- AuSrSi$_3$ in I4mm: PBE0 enthalpy of formation -0.33 eV per atom
- Re$_2$O$_7$ in P2$_1$2$_1$2$_1$: vdW-DF2 enthalpy of formation -1.86 eV per atom [observed: formation enthalpy -300 kcal/mol (298 K)]
- Sn$_2$Rh in I4/mcm: PBE0 enthalpy of formation -0.54 eV per atom
- cubic PbF$_2$: HSEsol enthalpy of formation -2.38 eV per atom [observed: formation enthalpy -161.6 kcal/mol (β, 298 K)]
- AuRbI$_3$ in C2/m: MS2 enthalpy of formation -0.69 eV per atom
- CsTmCdTe3 in Cmcm: rev-vdW-DF2 enthalpy of formation -1.07 eV per atom
- zinc-blende CdS in F-43m: DFT (LDA) enthalpy of formation -0.63 eV per atom [observed: formation enthalpy -148 kJ/mol (give or take 0.022, at 298 K, by oxide melt solution calorimetry)]
- rock-salt CaTe in Fm-3m: DFT (LDA) enthalpy of formation -1.72 eV per atom [observed: formation enthalpy -65 kcal/mol, or -1.41 eV/atom (NaCl type, 298 K)]
- Cs2Sb in Pnma: BEEF-vdW enthalpy of formation -0.43 eV per atom
- BaV$_2$O$_6$·H$_2$O in P2$_1$2$_1$2$_1$: SCAN enthalpy of formation -2.43 eV per atom
- hexagonal Pr$_2$O$_3$: optB88-vdW enthalpy of formation -3.57 eV per atom [observed: formation enthalpy -1810 kJ/mol, or -3.752 eV/atom (powder, 298.15 K, assessed solution calorimetry)]
- Sr2InNbO6 in P21/c: r2SCAN0 enthalpy of formation -2.92 eV per atom